{"compound": "BaGe4O9", "space_group": "P-6c2", "method": "r2SCAN meta-GGA", "volume [Å³/atom]": 14, "experiment": "BaGe4O9 (P3): volume 13.17 Å³/atom (diffraction)"}